Computed values

r2SCAN gives Fe<sub>3</sub>Ti<sub>5</sub> (space group P4/mmm) (remark: the magnetic order is undecided) a net moment of 0.05 μB/atom.
HSE06 with spin-orbit coupling predicts that Al2SbAs (space group I-42d) has a calculated band gap of 1.68 eV.
G₀W₀@r2SCAN (with r2SCAN's spin-orbit coupling added) predicts that Li<sub>6</sub>O<sub>7</sub>Zr<sub>2</sub> (space group C2/c) has a calculated least direct gap by G0W0 with spin-orbit coupling of 6.70 eV and a calculated excess of the least direct gap over the band gap by G0W0 with spin-orbit coupling of 0.04 eV.
r2SCAN predicts that a (1 0 0) slab of Ga<sub>3</sub>La<sub>2</sub>Zn (space group Fmmm) has a surface energy of 1.25 J/m2.
r2SCAN gives InAsO4 (space group I41/a) a calculated band gap of 2.28 eV.
r2SCAN gives CuMn<sub>5</sub>S<sub>8</sub> (space group F-43m) a largest atomic moment of 3.94 μB, a magnetisation of 0.46 T, a size of the spin polarisation at Fermi level of 100 % and a lead of parallel spins over the best other order of -15 meV per magnetic atom.
r2SCAN gives As<sub>2</sub>CoLa (space group P4/nmm) a volume of 20.3 Å³/atom.
r2SCAN+U gives LiFe8O12 (space group P1) a volume of 10.5 Å³/atom.
a test of r2SCAN+U's magnetic order (no splitting calculated) gives CuO<sub>7</sub>P<sub>2</sub>Zn (space group C2) (remark: not an altermagnet) a mean altermagnetic splitting in HSE06 of 0.000 eV.
HSE06 fit to orders predicts that NbO<sub>8</sub>V<sub>3</sub> (space group Cmmm) (transition: Curie) has a mean-field Curie temperature by the fit to orders in HSE06 of 87 K and a Curie-Weiss temperature by the fit to orders in HSE06 of 68 K.
r2SCAN+DMFT at 600 K with J = 0.95 eV and a fixed double counting, paramagnetic predicts that MnOs<sub>3</sub> (space group P6<sub>3</sub>/mmc) (j: 0.95, double counting: fixed, bands: r2scan, kelvin: 600) has a paramagnet's gap by DMFT of 0.0 eV, a mass enhancement by DMFT of 1.30, an electronic heat capacity coefficient γ by DMFT, per formula unit of 9.8 mJ/(mol K²), a paramagnet's largest lasting local moment along one axis by DMFT of 0.60 μB and a largest instantaneous local moment along one axis by DMFT of 2.22 μB.
r2SCAN predicts that N<sub>6</sub>Nb<sub>5</sub> (space group P6<sub>3</sub>/mcm) has a density of 7.45 g/cm³, an energy above competing phases of -33 meV/atom, a cohesive energy of 6.82 eV/atom and a states at Fermi level of 0.41 per eV per atom.
r2SCAN+rVV10 gives ordered Mg<sub>0.75</sub>Hg<sub>0.25</sub>Te (space group P-43m) a bulk modulus of 40 GPa.
r2SCAN gives rock-salt cadmium(II) oxide an energy of formation of -1.26 eV/atom. In experiments on CdO (Fm-3m), the formation enthalpy is -258.35 kJ/mol (monteponite).
r2SCAN+rVV10 gives NbSe<sub>4</sub>Zr (space group P2/m) a density of 5.86 g/cm³, an energy above competing phases of 59 meV/atom, a cohesive energy of 5.16 eV/atom and a states at Fermi level of 0.41 per eV per atom.
r2SCAN+rVV10 predicts that SnTe<sub>4</sub>Zr (space group Cmc2<sub>1</sub>) has a volume of 32.1 Å³/atom.
r2SCAN gives rock-salt magnesium selenide (space group Fm-3m) a shear modulus of 47 GPa and a Young's modulus of 113 GPa.
r2SCAN predicts that luzonite AsCu<sub>3</sub>S<sub>4</sub> has a volume of 18.1 Å³/atom. When AsCu3S4 (Pmn21) is measured, the volume is 18.37 Å³/atom (diffraction).
the RPA on a reaction (on r2SCAN's orbitals) gives potassium aluminium hydride (KAlH<sub>4</sub>) (space group P4/mmm) an energy to give off H2 by the RPA of 0.23 eV per molecule.
r2SCAN gives a (01-12) slab of CoRu<sub>3</sub>Y<sub>2</sub> (space group R-3m) a surface energy of 1.90 J/m2.
AFQMC on the volume (with the RPA's size correction) predicts that aluminum antimonide (AlSb) has a bulk modulus by AFQMC of 62.5 GPa, a volume by AFQMC of 28.84 Å³ per atom and a correction by AFQMC to the volume of -2.1 %. In the lab, it shows a bulk modulus of 58.2 GPa (zincblende) and a volume of 28.86 Å³/atom (diffraction).
HSE06 predicts that GeO<sub>4</sub>Ti (space group Cmmm) has a calculated least direct gap of 2.90 eV.
r2SCAN+DMFT at 600 K with U = 6.6 eV and a fixed double counting, paramagnetic predicts that Fe<sub>2</sub>Pt (space group I4/mmm) (u: 6.6, double counting: fixed, bands: r2scan, kelvin: 600) has a paramagnet's gap by DMFT of 0.0 eV, a paramagnet's largest lasting local moment along one axis by DMFT of 2.38 μB and a largest instantaneous local moment along one axis by DMFT of 2.67 μB.
AFQMC on cohesion (with the RPA's size correction) predicts that Ga<sub>4</sub>GeSb<sub>2</sub>Se (space group I-42m) has a cohesive energy by AFQMC of 3.267 eV per atom and a share of the cohesive energy that comes from correlation of 50 %.
derived from r2SCAN and from the RPA on formation and cohesion (on r2SCAN's orbitals) gives Hf<sub>3</sub>OZr (space group Cm) a disagreement between the RPA's formation energy and the functional's of 0.032 eV per atom.
r2SCAN gives Ca2IrIn8 (space group P4/mmm) an energy of formation of -0.41 eV/atom.
r2SCAN gives Ga<sub>6</sub>Hf<sub>3</sub>Mn<sub>2</sub> (space group Pmmn) a net moment of 0.00 μB/atom.
r2SCAN predicts that CrAl3 (space group I4/mmm) has a volume of 14.7 Å³/atom.
HSE06 gives Cu2ZnGeTeS3 (space group Cm) a calculated least direct gap of 1.17 eV and a calculated band gap with spin-orbit coupling of 1.15 eV.
HSE06 gives Cr<sub>3</sub>O<sub>8</sub>Zn<sub>2</sub> (space group P6<sub>3</sub>mc) (remark: the magnetic order is undecided) a largest atomic moment of 1.74 μB, a magnetisation of 0.52 T and a lead of parallel spins over the best other order of 0.0 meV per magnetic atom.
HSE06 gives Cr<sub>3</sub>F<sub>19</sub>Sr<sub>5</sub> (space group P1) a calculated band gap of 4.65 eV.
r2SCAN gives H<sub>9</sub>KMg<sub>3</sub>Rb<sub>2</sub> (space group P6<sub>3</sub>/mmc) a shear modulus of 28 GPa and a Young's modulus of 65 GPa.